With r²SCAN+rVV10, we obtain for La$_2$(Te$_2$O$_4$)(SO$_4$)$_2$ [#14] a heat of formation of -2.15 eV per atom. With hybrid DFT (HSE06), we obtain for delafossite silver aluminate [#166] a theoretical smallest direct band-gap energy E$_g$,dir of 4.15 eV and a theoretical E$_g$^SOC of 2.79 eV. As measured, AgAlO2 (R-3m) has a band gap of 3.2 eV (3-layer polytype, powder, diffuse reflectance). Calculations on NiAl6 [P2/m] (no spin) with DFT (r2SCAN) yield a cell volume per atom of 15.6 A^3/atom. With r²SCAN+U, we obtain for Na$_2$CrMoO$_4$ [#10] a cell volume per atom of 11.0 A^3/atom. With DFT (r2SCAN), we obtain for Pt$_2$MnAl [#139] a magnetic moment per atom of 1.09 μ_B/atom. With PBEsol+DMFT at 600 K with a fixed double counting, paramagnetic, we obtain for Co$_3$In$_4$Ga$_3$ [#229] (double counting: fixed, bands: pbesol, kelvin: 600) an energy gap from paramagnetic DMFT of 0.0 eV, a correlation-induced mass enhancement calculated with DMFT of 1.59, a DMFT Sommerfeld coefficient C$_{el}$/T per formula unit of 31.5 mJ/(mol K²), a largest PM-state long-lived site magnetic moment along one axis calculated with DMFT of 0.44 μ_B and a largest DMFT instantaneous local moment m$_{inst}$ along the spin quantisation axis of 1.45 μ_B. Calculations on NiRuCuZn$_3$ [#38] with DFT (r2SCAN) yield a ρ of 9.29 g cm⁻³, an E$_{hull}$ (compound itself excluded from the hull) of 48 meV atom⁻¹, an atomisation energy per atom of 3.34 eV per atom and a D(E$_F$) of 0.35 per eV per atom. With hybrid DFT (HSE06), we obtain for CaAl2Se4 [R-3m] a theoretical VBM–CBM gap of 1.64 eV. With r²SCAN+rVV10, we obtain for BiGaO$_2$ [#33] a heat of formation of -1.26 eV per atom. Calculations on CrAgGe$_2$ [#38] with DFT (r2SCAN) yield a largest site-resolved magnetic moment of 3.24 μ_B, a magnetisation μ$_{0M}$ of 0.01 T and an absolute spin polarisation at the Fermi level of 24 %. Calculations on WGaSi [#57] with DFT (r2SCAN) yield a cell volume per atom of 15.8 A^3/atom. With PBEsol+DMFT at 600 K with a fixed double counting, paramagnetic, we obtain for Ti2Nb7S14 [Cmcm] (double counting: fixed, bands: pbesol, kelvin: 600) an energy gap from paramagnetic DMFT of 0.0 eV, a correlation-induced mass enhancement calculated with DMFT of 2.35, a DMFT Sommerfeld coefficient C$_{el}$/T per formula unit of 91.6 mJ/(mol K²), a largest PM-state long-lived site magnetic moment along one axis calculated with DMFT of 0.79 μ_B and a largest DMFT instantaneous local moment m$_{inst}$ along the spin quantisation axis of 1.67 μ_B. Calculations on Mn5AgAs2 [I4/mcm] with r²SCAN+rVV10 yield a ρ of 6.89 g cm⁻³, an E$_{hull}$ (compound itself excluded from the hull) of 157 meV atom⁻¹, an atomisation energy per atom of 3.46 eV per atom and a D(E$_F$) of 0.52 per eV per atom. Calculations on MnFeRuO$_6$(0001) [#149] with r²SCAN+U yield a surface energy σ of 0.91 J/m^2. With r²SCAN+rVV10, we obtain for CuMnOSe [#129] a ρ of 5.21 g cm⁻³, an E$_{hull}$ (compound itself excluded from the hull) of 82 meV atom⁻¹, an atomisation energy per atom of 4.33 eV per atom and a D(E$_F$) of 0.38 per eV per atom. With DFT (r2SCAN), we obtain for CaV$_4$CoInSi [#51] a heat of formation of -0.38 eV per atom. With GW (G₀W₀@r²SCAN), we obtain for Rb$_2$K$_2$TiSiF$_{12}$ [#166] a theoretical VBM–CBM gap of 9.99 eV. With DFT (r2SCAN), we obtain for AgScO$_2$ [#166] a heat of formation of -2.38 eV per atom. Calculations on Ca2SnS4 [P-1] with DD-r²SCANH with spin-orbit coupling yield an offset of the lowest direct gap above the band gap computed with DD-r²SCANH of 0.14 eV. Calculations on the (111) surface of ZrWN2 [Pnma] with DFT (r2SCAN) yield a WF of 3.72 eV. Calculations on Ga2N [P21] (no spin) with DFT (r2SCAN) yield a ρ of 6.04 g cm⁻³, an atomisation energy per atom of 3.90 eV per atom and a D(E$_F$) of 0.049 per eV per atom. Calculations on HfFeSi$_3$ [#71] with DFT (r2SCAN) (remark: the magnetic order is undecided) yield a largest site-resolved magnetic moment of 0.14 μ_B, a magnetisation μ$_{0M}$ of 0.01 T, an absolute spin polarisation at the Fermi level of 25 % and an energy advantage of parallel spin alignment over the best alternative arrangement of 2 meV per magnetic atom. Calculations on HfAgSn$_2$ [#51] with DFT (r2SCAN) yield a cell volume per atom of 21.4 A^3/atom. Calculations on NbMoN$_2$ [#187] with DFT (r2SCAN) yield a heat of formation of -0.85 eV per atom.